At the DFT (r2SCAN) level, PbTi8HfSi2C6 [#164] shows a volume of 12.9 Å³/atom.

At the DFT (r2SCAN) level, SnInO3 [#148] shows a volume of 15.1 Å³/atom.

According to DFT (r2SCAN), WZn3O5 [#143] has a volume of 12.1 Å³/atom.

At the HSEsol level, VAg3O4 [#19] shows a volume of 14.3 Å³/atom. In experiments on VAg3O4 (C2/c), the volume is 14.58 Å³/atom (100 K, diffraction).